Computed values

- orthorhombic Cd₃PbSe₃Te in Pmm2, No. 25, +3% isotropic strain within the (010) plane: MACE-MPA-0+D3(BJ) (machine-learned potential) elastic strain energy 7.307 meV per atom, avg. in-plane stress (+ = tension) 1.247 GPa
- cubic Cu₄RuTi in F4̄3m, No. 216: r²SCAN-L ΔH_f 0.0 eV/atom
- orthorhombic ZnRhMg in Imma, No. 74, cell parameters taken from MgAgZn: PBEsol electron-phonon resistivity at 300 K 24 μΩ cm
- tetragonal Al₂InN₃ in I4̄m2, No. 119, under uniaxial strain of +1.5% in the [110] direction: HSE06 computed bandgap energy 2.9 eV
- orthorhombic CdPb₂SSe₂ in Imm2, No. 44: WC (remark: doubtful: the gap is so narrow that the bands may be inverted) orientationally averaged effective hole mass (harmonic average) 0.257 mₑ
- trigonal ZrAl₂MgO₆ in P3̄m1, No. 164: rSCAN computed bandgap energy 2.1 eV
- chalcopyrite magnesium silicon phosphide, under uniaxial strain of +1% in the [110] direction: r2SCAN wavenumber of the lowest-lying optical phonon at the Brillouin zone centre (negative if imaginary) 133.3 cm-1, ⟨ε_∞⟩ 7.730, directionally averaged long-wavelength refractive index 2.780; vs lab value: unstrained MgSiP2 (I-42d): electronic permittivity 7.423 (single crystal, in the basal plane, ellipsometry)
- tetragonal MnRb₂Cl₅Br in I4mm, No. 107: SCAN+rVV10 (remark: doubtful) orientationally averaged effective hole mass (harmonic average) 1.476 mₑ
- triclinic Zn₅MgS₂Se₂Te₂ in P1, No. 1: r²SCAN+D4 CBM effective mass 0.16 mₑ
- trigonal calcium metatantalate (CaTa₂O₆) in P3̄1m, No. 162: LDA CBM effective mass 1.27 mₑ
- rhombohedral Al₇P₂As₃Sb₂ in R3m, No. 160: GFN1-xTB (tight binding) atomic volume 22 A^3/atom
- La3Bi2Se in Immm: r2SCAN atomic volume 34 A^3/atom
- D023 InPd₃, under uniaxial strain of +2% in the [001] direction: PBEsol computed bandgap energy 0.0 eV
- trigonal V₂TiZr₃C₆ in P3m1, No. 156: PBEsol ΔH_f -0.7 eV/atom
- rhombohedral W₃TeSe₈ in R3̄m, No. 166: rVV10 (remark: doubtful: the cell and its end members may not have kept one structure) energy relative to the composition-weighted average of TeSe₂ and WSe₂ in their R3̄m forms 183.9 meV per atom
- ReFePd in P3m1, on the lattice of ReFeNi: PET-OMat-S (machine-learned potential) wavenumber of the lowest-lying optical phonon at the Brillouin zone centre (negative if imaginary) 97.08 cm-1
- tetragonal Sc₂PSe in P4/mmm, No. 123: MACE-MPA-0 (machine-learned potential) elastic constant C44 46.31 GPa, Poisson's ratio ν_H in the Hill approximation 0.218, aggregate compressional wave velocity V_P 6.393 km s⁻¹, S-wave velocity of the polycrystalline material 3.838 km s⁻¹, Debye temperature Θ_D from the average sound velocity 471.0 K
- Hf2Zr2CN3 in Pmmm: PBEsol Debye temperature Θ_D from the average sound velocity 594.3 K
- Na2LiI3Br6 in C2/m: EV93 ⟨ε_∞⟩ 3.910, directionally averaged long-wavelength refractive index 1.977
- monoclinic tin sesquioxide (Sn₂O₃) in C2/m, No. 12, +2% isotropic strain within the (001) plane: M08-HX computed bandgap energy 4.6 eV
- monoclinic HgZnMgO₃ in P2/m, No. 10, under uniaxial strain of +1% in the [001] direction: rev-vdW-DF2 computed minimum direct energy gap 1.030 eV
- wurtzite GaP in P63mc: r2SCAN (remark: without LO-TO splitting) highest optical phonon frequency at Γ 375 cm-1; vs lab value: GaP (zincblende, F-43m): highest zone-centre phonon 365 cm⁻¹ (quoted experimental phonon frequency)
- FeRh2In in P4/mmm, -4.5% uniaxial strain along [100], other dimensions held: r²SCAN+rVV10 electronic DOS in a window of about ±0.2 eV centered on the Fermi energy 0.488 states/eV per atom, Fermi-surface average of v_F 3.913 10⁵ m/s, spin polarization around the Fermi energy -43.02 %, largest atomic spin magnetic moment 3.424 μB, elastic strain energy 24.09 meV per atom, uniaxial stress (tension positive) -13.32 GPa
- orthorhombic Cd₄BeS₂Se₃ in Imm2, No. 44: PET-OMat-S (machine-learned potential) (remark: without LO-TO splitting) highest optical phonon frequency at Γ 465 cm-1
- hexagonal Ti₄C₂SbTe in P6̄m2, No. 187: PBEsol electron-phonon resistivity at 300 K 25 μΩ cm
- orthorhombic ordered HgSi₀.₂₅Ge₀.₇₅ in Pmm2, No. 25: r2SCAN wavenumber of the lowest-lying optical phonon at the Brillouin zone centre (negative if imaginary) 11.99 cm-1
- tetragonal ZnPd₂Zr in I4/mmm, No. 139: r2SCAN ρ 9.561 g/cm^3, average nearest-neighbour interatomic distance 2.809 Å, lattice parameter a 4.070 Å, c lattice constant 7.748 Å, avg. NN distance at the Zn site (12 neighbors) 2.832 Å
- tetragonal GaAlIn₂Se₄ in I4̄2m, No. 121, cell parameters taken from In₂AlGaTe₄: LDA (remark: without LO-TO splitting) highest optical phonon frequency at Γ 338 cm-1
- monoclinic Ti₃ZrHf₂N₆ in C2/m, No. 12, under uniaxial strain of -0.8% in the [100] direction: rev-vdW-DF2 electronic DOS in a window of about ±0.4 eV centered on the Fermi energy 0.396 states/eV per atom
- tetragonal SnHgAg₂Te₄ in I4̄2m, No. 121: PBEsol bulk modulus B_0 45 GPa
- trigonal ordered In₀.₂₅Ga₀.₇₅P in P3m1, No. 156, -3.6% equibiaxial strain in (101̄0), other strain components zero: r²SCAN0 computed minimum direct energy gap 2.413 eV, elastic strain energy 40.84 meV per atom, avg. in-plane stress (+ = tension) -9.185 GPa
- hexagonal Ni₃W₄ in P6/mmm, No. 191, cell parameters taken from Ta₄Ni₃: HSE06 computed bandgap energy 0.0 eV